Computed values

Crystal & Symmetry & Method & ΔEf [eV/atom] & measured \\
\hline
rock-salt MgS & Fm-3m & PBE & -1.44 & formation enthalpy -346 kJ/mol (rock salt) \\
VMoO5 & P4/n & HSE06 & -2.22 & - \\
garnet-type Co3Al2Si3O12 & - & vdW-DF-cx & -2.24 & - \\
full-Heusler Ru2HfSn & - & B3LYP & -0.76 & - \\
IrO2 & P42/mnm & PET-OMATPES (a learned potential that was trained on r²SCAN), at its own relaxed structure and not DFT's & -0.87 & formation enthalpy -0.8343 eV/atom (298 K) \\
full-Heusler Ni2TiSn & - & PBE & -0.43 & formation enthalpy -187 kJ/mol, or -0.485 eV/atom (298 K, direct reaction calorimetry) \\
orthorhombic YbCl2 & Pbca & r²SCAN+D3 & -2.69 & formation enthalpy -2.762 eV/atom (298 K) \\
rhombohedral TiF3 & - & r²SCAN+U & -3.68 & formation enthalpy -1435.5 kJ/mol (298.15 K) \\